{"compound": "C5H10ClN3", "space_group": "P21/c", "method": "r2SCAN+rVV10", "energy above hull [meV/atom]": 127, "cohesive energy [eV/atom]": 4.33, "density [g/cm³]": 1.40}
{"compound": "Cd₂PbCs₂S₄", "space_group": "C2/m, No. 12", "method": "r2SCAN+rVV10", "nearest neighbours (Cd–S) [Å]": 2.47, "nearest neighbours (Pb–S) [Å]": 2.98, "nearest neighbours (Cs–S) [Å]": 3.54}
{"compound": "BaTiO3", "space_group": "C2221", "method": "r²SCAN", "electron mass (along b) [m_e]": 0.77, "electron mass (along a) [m_e]": 1.0, "electron mass (along c) [m_e]": 1.1, "experiment": "BaTiO3 (P4mm): electron mass = 6.5 m_e (n-type)"}
{"compound": "PtSrBa", "space_group": "C2/m, No. 12", "method": "r2SCAN+rVV10", "reflectance (450 nm) [%]": 23, "reflectance (550 nm) [%]": 36, "reflectance (633 nm) [%]": 51, "reflectance (650 nm) [%]": 52}
{"compound": "NaMgMn2O4", "space_group": "P-1", "method": "r2SCAN+U", "quadrupole coupling size (Mg) [MHz]": 6.39, "highest NQR line (Mg) [MHz]": 1.74}
{"compound": "LaCu2Sb2O4Te2", "space_group": "I4/mmm", "method": "r2SCAN+rVV10", "electrons per atom (filled shells, Te 5s)": 1.8, "band centre from the Fermi level (filled shells, Te 5s) [eV]": -11.59, "electrons per atom (filled shells, Te 5p)": 4.6, "band centre from the Fermi level (filled shells, Te 5p) [eV]": -3.12}
{"compound": "RhGaPdO₆", "space_group": "P4₂nm, No. 102", "method": "r²SCAN", "net magnetic moment [μB per atom]": 0.0}
{"compound": "RbAgTcCl6", "space_group": "P-31c", "method": "r2SCAN+rVV10", "formation energy [eV per atom]": -1.3}
{"compound": "RuRhPt2", "space_group": "I-4m2", "method": "r²SCAN", "interband ε2 (3 eV)": 16, "interband ε2 (5 eV)": 4.1}
{"compound": "Rb2ThI4Br2", "space_group": "C2/m", "method": "r2SCAN+rVV10", "nearest neighbours (Th–Br) [Å]": 2.81, "nearest neighbours (Th–I) [Å]": 3.07, "nearest neighbours (Rb–Br) [Å]": 3.45}
{"compound": "Cu3N", "space_group": "Pm-3m", "method": "r²SCAN", "gap slope with pressure [meV/GPa]": -26.9, "calculated gap slope with log volume [eV]": 3.47, "calculated least direct gap slope with log volume [eV]": 3.15, "hydrostatic bulk modulus [GPa]": 129, "experiment": "bulk modulus = 114 GPa (powder, synchrotron X-ray diffraction in a diamond anvil cell)"}
{"compound": "YCaBaSbO₆", "space_group": "F4̄3m, No. 216", "method": "r²SCAN", "electrons per atom (filled shells, Sb 5p)": 1.1, "band centre from the valence band top (filled shells, Sb 5p) [eV]": -4.12, "electrons per atom (filled shells, O 2p)": 5.1, "band centre from the valence band top (filled shells, O 2p) [eV]": -1.80}
{"compound": "Ir₂Zr₂Ge", "space_group": "C2/c, No. 15", "method": "r²SCAN", "formation energy [eV per atom]": -0.9}
{"compound": "Rh₂Nb₅Ta₄", "space_group": "C2/m, No. 12", "method": "r²SCAN", "states at the Fermi level [per eV per atom]": 0.59}
{"compound": "PdRhNb₆", "space_group": "I4/mmm, No. 139", "method": "r²SCAN", "unscreened plasma energy of free electrons [eV]": 4.51, "least unscreened plasma energy over polarisations [eV]": 4.12, "lowest plasmon [eV]": 11.40, "plasmonic quality −ε1/ε2 at 633 nm": 0.27, "sunlight absorbed by an opaque piece [%]": 32, "daylight through a 10 nm film [%]": 13}
{"compound": "SrAg5In", "space_group": "I-4m2", "method": "r²SCAN", "plasma frequency [eV]": 4.76, "rms Fermi velocity [×10⁵ m/s]": 7.00, "resistivity times mean free path [×10⁻¹⁶ Ω m²]": 16.9, "lowest plasma frequency [eV]": 4.48, "highest plasma frequency [eV]": 4.90, "resistivity times mean free path along best axis [×10⁻¹⁶ Ω m²]": 16.2}